First-principles data

L12 La₃In, (110) surface / r²SCAN / surface energy 0.96 J/m²
BaOs2Ge2 (space group I4/mmm) / r²SCAN+rVV10 / formation energy -0.20 eV per atom
NaW2O6 (space group P4/mmm) / GGA-PBE / shear modulus 117 GPa / Young's modulus 298 GPa
hexagonal YPdAl / r²SCAN / volume 19.9 Å³ per atom
α-lithium metaborate / HSE06 / calculated band gap 7.46 eV [expt.: optical gap 7.56 eV (vacuum-UV transmission cutoff)]
hafnium oxide (space group P4/nmm, tetragonal) / optB86b-vdW / volume 10.2 Å³ per atom [expt.: HfO2 (P21/c): volume 11.53 Å³/atom (diffraction)]
KPdF3 (space group I4/mcm) / r²SCAN / density 4.42 g/cm³ / energy above competing phases -26 meV/atom / cohesive energy 3.65 eV/atom [expt.: KPdF3 (orthorhombic, GdFeO3 type, Pnma): density 4.4 g/cm³ (calculated from X-ray cell)]
cesium lead bromide (space group R3̄, rhombohedral) / HSEsol / net magnetic moment 0.00 μB per atom
AgMn₃CrSe₅ (space group P3m1, trigonal) / r²SCAN / volume 23.4 Å³ per atom
Au2AsS2 (space group P-1) / r²SCAN+rVV10 / net magnetic moment 0.00 μB per atom
cesium hexachlorotantalate (space group P312, trigonal) / r²SCAN / volume 37.8 Å³ per atom
LiCoSbO₄ (space group Imma, orthorhombic) / r²SCAN / formation energy -1.59 eV per atom